Comparing methods with experiment: volume

Li2V6O13 (C2/m)
- calculated, PBE+U: 11.7 Å³/atom
- calculated, r2SCAN+U: 11.12 Å³/atom
- calculated, r²SCAN: 10.97 Å³/atom
- expt.: 11.09 Å³/atom (293 K, diffraction)

TcC4H6S4 (C2/m)
- calculated, r2SCAN+rVV10: 12.88 Å³/atom
- expt.: 14.07 Å³/atom (293 K, diffraction)

Nb5Si3 (I4/mcm)
- calculated, LDA: 15.54 Å³/atom
- calculated, r²SCAN: 16.1 Å³/atom
- calculated, GGA-PBEsol: 15.82 Å³/atom
- calculated, GGA-PBE: 16.21 Å³/atom
- calculated, HSE: 15.91 Å³/atom
- expt.: 16.03 Å³/atom (diffraction)
- expt.: 15.91 Å³/atom (diffraction)

C4H16B10 (C2/c)
- calculated, r2SCAN+rVV10: 8.38 Å³/atom
- expt.: 8.89 Å³/atom (173 K, diffraction)

RbAu3Ga2 (Pnma)
- calculated, r²SCAN: 22.21 Å³/atom
- expt.: 21.82 Å³/atom (293 K, diffraction)

C4H16Cl4FeN2 (P21/c)
- calculated, SevenNet-l3i5+D3(BJ) (machine-learned potential): 10.8 Å³/atom
- calculated, rVV10: 11.11 Å³/atom
- calculated, r2SCAN+D3(BJ): 11.14 Å³/atom
- calculated, r2SCAN+rVV10: 11.05 Å³/atom
- expt.: 11.92 Å³/atom (173 K, diffraction)

C5H8AgBrN2 (C2/m)
- calculated, r2SCAN+rVV10: 10.8 Å³/atom
- expt.: 11.50 Å³/atom (293 K, diffraction)

Cu3TeS3Cl (R3m)
- calculated, CHGNet 0.3.0 (machine-learned potential): 20.49 Å³/atom
- calculated, r2SCAN+rVV10: 19.65 Å³/atom
- calculated, GGA-PBEsol: 19.38 Å³/atom
- calculated, r²SCAN: 20.01 Å³/atom
- calculated, HSE: 20.53 Å³/atom
- expt.: 20.34 Å³/atom (293 K, diffraction)

Ba5SiO4Cl6 (C2/c)
- calculated, r²SCAN: 24.97 Å³/atom
- calculated, r2SCAN+rVV10: 24.37 Å³/atom
- expt.: 24.78 Å³/atom (diffraction)

FeH3C4PO4 (Cc)
- calculated, rVV10: 13.39 Å³/atom
- calculated, r2SCAN+D3(BJ): 13.23 Å³/atom
- calculated, SevenNet-l3i5+D3(BJ) (machine-learned potential): 13.14 Å³/atom
- calculated, HSE06+D3: 13.93 Å³/atom
- calculated, r2SCAN+rVV10: 13.07 Å³/atom
- expt.: 14.06 Å³/atom (123 K, diffraction)

monoclinic V2O3
- calculated, r2SCAN+U: 10.14 Å³/atom
- calculated, r2SCANh: 10.02 Å³/atom
- calculated, r²SCAN: 9.91 Å³/atom
- calculated, r2SCAN+U+rVV10: 10.07 Å³/atom
- calculated, HSE: 10.05 Å³/atom
- expt.: 10.01 Å³/atom (diffraction)

C16H12I2 (R-3m)
- calculated, r2SCAN+rVV10: 11.13 Å³/atom
- expt.: 11.92 Å³/atom (294 K, diffraction)

CuPO3F·2H2O (P21/c)
- calculated, r2SCAN+U+rVV10: 10.01 Å³/atom
- calculated, r2SCAN+rVV10: 9.99 Å³/atom
- expt.: 10.51 Å³/atom (293 K, diffraction)

LiAg3Ru2O6 (C2/m)
- calculated, PET-OMat-S (machine-learned potential): 12.63 Å³/atom
- calculated, GGA-PBE: 12.69 Å³/atom
- calculated, GGA-PBEsol: 11.97 Å³/atom
- calculated, r²SCAN: 12.25 Å³/atom
- expt.: 12.36 Å³/atom (298 K, diffraction)

GdCuW2O8 (P-1)
- calculated, r2SCAN+U: 12.57 Å³/atom
- calculated, PBE+U: 13.19 Å³/atom
- calculated, r²SCAN: 12.55 Å³/atom
- expt.: 12.63 Å³/atom (diffraction)

Pr4Pd10In21 (C2/m)
- calculated, r²SCAN: 21.51 Å³/atom
- expt.: 20.92 Å³/atom (diffraction)